Simulation summary

[r2SCAN+U] BiFeO3 in P4mm: largest atomic moment = 3.73 μB, magnetisation = 0.00 T, lead of parallel spins over the best other order = -139 meV per magnetic atom; vs experiment: BiFeO3 (perovskite, R3c): ordered moment 3.7 μB (for Fe, neutron diffraction); BiFeO3 (rhombohedral perovskite): saturation magnetisation 0.00616 T (weak ferromagnetism of antiferromagnet, polycrystalline film on glass)
[r2SCAN] Fe5Ir in Cmmm: largest atomic moment = 2.92 μB, magnetisation = 2.30 T, size of the spin polarisation at Fermi level = 44 %, lead of parallel spins over the best other order = 153 meV per magnetic atom
[r2SCAN+U] LiMnO2 in Pmmn: largest atomic moment = 3.27 μB, magnetisation = 0.00 T, lead of parallel spins over the best other order = -93 meV per magnetic atom; vs experiment: ordered moment 3.69 μB (for Mn, 11 K, neutron powder diffraction)
[r2SCAN] cerium platinum silicide (CePt3Si) in P4mm (remark: the magnetic order is undecided): largest atomic moment = 0.89 μB, magnetisation = 0.00 T, size of the spin polarisation at Fermi level = 0.00 %, lead of parallel spins over the best other order = -2 meV per magnetic atom; vs experiment: ordered moment 0.16 μB (tetragonal P4mm, CePt3B type, for Ce, approximate)
[r2SCAN] paraelectric hexagonal MnYO3 (remark: the magnetic order is undecided): largest atomic moment = 3.14 μB, magnetisation = 0.00 T; vs experiment: MnYO3 (P63cm): ordered moment 3.3 μB (for Mn, 10 K, neutron powder diffraction); MnYO3 (hexagonal, P63cm): saturation moment per atom 0.04 μB (in a saturating field, average per Mn over oxygen-deficient strained film on Al2O3 with coexisting ferromagnetic and antiferromagnetic regions, SQUID magnetometry)
[r2SCAN] molybdenum nickel carbide (Mo3Ni3C) in Fd-3m (remark: the magnetic order is undecided): largest atomic moment = 0.20 μB, magnetisation = 0.10 T, size of the spin polarisation at Fermi level = 15 %, lead of parallel spins over the best other order = 1 meV per magnetic atom
[r2SCAN+U] copper magnesium iron oxide (Cu3MgFe2O8) in R-3m: largest atomic moment = 3.71 μB, magnetisation = 0.41 T, size of the spin polarisation at Fermi level = 100 %, lead of parallel spins over the best other order = -179.8 meV per magnetic atom
[HSE06] bismuth oxide (Bi13O20) in I23 (remark: the magnetic order is undecided): largest atomic moment = 0.20 μB, magnetisation = 0.02 T
[r2SCAN] intermetallic ZrTiCr4 in P-3m1: largest atomic moment = 1.87 μB, magnetisation = 0.00 T, size of the spin polarisation at Fermi level = 0.00 %, lead of parallel spins over the best other order = -12 meV per magnetic atom
[r2SCAN] 6H hexagonal perovskite MoCr2Ba3O9: largest atomic moment = 2.22 μB, magnetisation = 0.00 T, lead of parallel spins over the best other order = -99 meV per magnetic atom
[r2SCAN+U] Ge2VO6 in C2/c: largest atomic moment = 0.80 μB, magnetisation = 0.10 T, lead of parallel spins over the best other order = 1 meV per magnetic atom
[HSE06] CuRa2TeO6 in I4/mmm: largest atomic moment = 0.76 μB, magnetisation = 0.00 T, lead of parallel spins over the best other order = -20 meV per magnetic atom
[r2SCAN] neptunium plutonium boride (NpPuB4) in P6/mmm: largest atomic moment = 4.35 μB, magnetisation = 0.81 T, size of the spin polarisation at Fermi level = 28 %, lead of parallel spins over the best other order = -34 meV per magnetic atom
[r2SCAN] intermetallic Mn2FeAl in Imm2: largest atomic moment = 3.22 μB, magnetisation = 0.00 T, size of the spin polarisation at Fermi level = 0.00 %, lead of parallel spins over the best other order = -63 meV per magnetic atom
[r2SCAN+U] lithium chromium molybdenum oxide (LiCr2Mo3O12) in P-1: largest atomic moment = 2.42 μB, magnetisation = 0.00 T, lead of parallel spins over the best other order = -25 meV per magnetic atom
[r2SCAN] terbium chromium carbide (Tb2Cr2C3) in C2/m (remark: 4f moments left out): largest atomic moment = 0.77 μB, magnetisation = 0.00 T, size of the spin polarisation at Fermi level = 0.00 %, lead of parallel spins over the best other order = -9 meV per magnetic atom
[r2SCAN] Mn3Rh in Cmcm: largest atomic moment = 3.78 μB, magnetisation = 0.88 T, size of the spin polarisation at Fermi level = 7 %, lead of parallel spins over the best other order = -242 meV per magnetic atom; vs experiment: Mn3Rh (phase not stated): ordered moment 3.6 μB (for Mn, 77 K, neutron diffraction)
[r2SCAN] manganese germanide (MnGe2) in I4/mcm: largest atomic moment = 2.70 μB, magnetisation = 0.00 T, size of the spin polarisation at Fermi level = 0.00 %, lead of parallel spins over the best other order = -18 meV per magnetic atom
[r2SCAN+U+rVV10] NiGeO3 in R-3: largest atomic moment = 1.69 μB, magnetisation = 0.00 T, lead of parallel spins over the best other order = -3 meV per magnetic atom
[r2SCAN] intermetallic Mn2Pd5Sn in Pbam: largest atomic moment = 4.24 μB, magnetisation = 0.00 T, size of the spin polarisation at Fermi level = 0.00 %, lead of parallel spins over the best other order = -5 meV per magnetic atom
[r2SCAN] intermetallic Zr2Fe3Al in P63/mmc: largest atomic moment = 2.33 μB, magnetisation = 0.00 T, size of the spin polarisation at Fermi level = 0.00 %, lead of parallel spins over the best other order = -15 meV per magnetic atom
[r2SCAN] intermetallic V3Zn in Cmmm (remark: the magnetic order is undecided): largest atomic moment = 0.56 μB, magnetisation = 0.00 T, size of the spin polarisation at Fermi level = 0.00 %, lead of parallel spins over the best other order = -1 meV per magnetic atom
[r2SCAN] yttrium nitride (Y3N2) in R-3m (remark: the magnetic order is undecided): largest atomic moment = 0.10 μB, magnetisation = 0.02 T, lead of parallel spins over the best other order = 2 meV per magnetic atom
[r2SCAN+U] Ba3NiO4 in R-3: largest atomic moment = 1.47 μB, magnetisation = 0.00 T, lead of parallel spins over the best other order = -1 meV per magnetic atom